crystal, space group, case, theory, remark, result, experiment
ZrCdAg2Te4, "I-42m, tetragonal", -, PET-OMat-S (machine-learned potential), -, formation energy per atom -0.39 eV/atom, -
AgCsCl2, "P4/nmm, tetragonal", -, PBEsol, -, V/N 30.0 Å³/atom, AgCsCl2 (Cmcm): volume 29.84 Å³/atom (diffraction)
AgKRbP, "P21/m, monoclinic", -, HSE06, -, V/N 30.3 Å³/atom, -
BeNa2GeSe3S, "P1, triclinic", "(001) biaxial strain, ε = -0.75%", r²SCAN, -, longest Na bond length in the first coordination shell 2.955 angstrom; out-of-plane strain ε_⊥ for the (001) orientation 0.651 %, -
Ti3HfC2, "Pm, monoclinic", -, PET-OMat-S (machine-learned potential), -, bulk modulus B 135 GPa, -
Pb5MgSSe5, "P2/m, monoclinic", "+4.5% biaxial strain parallel to (001), zero out-of-plane strain", HSE06, without LO-TO splitting, highest-frequency Γ mode without LO–TO splitting 218 cm^-1, -
Ru2NbZr, "Fm-3m, cubic", -, HISS, -, V/N 16.2 Å³/atom, -
BiZn3Ca3P2H3, "R3, rhombohedral", -, PBEsol, -, formation energy per atom -0.61 eV/atom, -